GGA-PBEsol gives γ-Ni2SiO4 (-2.4% biaxial strain in the (111) plane) a calculated band gap of 0.65 eV.
SevenNet-0 (machine-learned potential) gives LaBrCl2 [Pm] (+3% uniaxial strain along [100], other dimensions held) an energy relative to the unstrained cell of 2.922 meV/atom and a uniaxial stress, positive in tension of 1.039 GPa.
WC gives TaNbO5 [I4mm] (remark: doubtful) a mean electron mass of 0.38 electron masses.
GGA-PBEsol predicts that BiAl3O6 [R3] has a hole mass (harmonic mean over directions) of 1.675 m_e.
GGA-PBEsol predicts that Au2O3 [Fdd2] (+0.8% uniaxial strain along [001]) has a volume of 13.2 Å³ per atom. As measured, unstrained Au2O3 (Fdd2) has a volume of 12.95 Å³/atom (diffraction).
DFT-LDA predicts that PbCuS2 [P4/mmm] (remark: without LO-TO splitting) has a top optical phonon of 321 cm⁻¹.
r2SCAN meta-GGA gives Cd3ZnSe3Te [P3m1] a volume of 28.8 Å³ per atom.
GFN1-xTB (tight binding) predicts that WMoS2Se2 [P3m1] (-0.5% biaxial strain in the (0001) plane) (remark: doubtful) has a mean electron mass of 1.01 electron masses.
HSE06@PBE predicts that Pb2ZrSnO6 [Amm2] (+2% biaxial strain in the (001) plane, other dimensions held) has a calculated smallest direct gap of 3.333 eV.
GGA-PBE predicts that cubic SrSnO3 [Pm-3m] has a mean electron mass of 0.18 electron masses.
GGA-PBE gives OsTcO6 [P4/mmm] (+1% uniaxial strain along [001]) a density of states within about 0.2 eV of the Fermi level of 0.298 states/eV per atom.
r2SCAN meta-GGA predicts that TiCd [P4/nmm] (on the lattice of TiAg) has a density of states within about 0.2 eV of the Fermi level of 0.754 states/eV per atom.
HSE06@PBE gives Al6Se5S [Cm] a calculated band gap of 1.86 eV.
PET-MAD-S 1.6+D3(BJ) (machine-learned potential) gives In3GaTeSe3 [Pm] (-1.5% biaxial strain in the (001) plane) a volume of 28.9 Å³ per atom.
r2SCAN meta-GGA predicts that gamma′-Ni3Al [Pm-3m] (at 4 GPa) has a net moment of 0.22 μB per atom. When Ni3Al (L12, Pm-3m) at ambient pressure is measured, the saturation moment per atom is 0.0575 μB.
GGA-PBE predicts that Ta2NbMn8Al [P3m1] has a net moment of 0.00 μB per atom.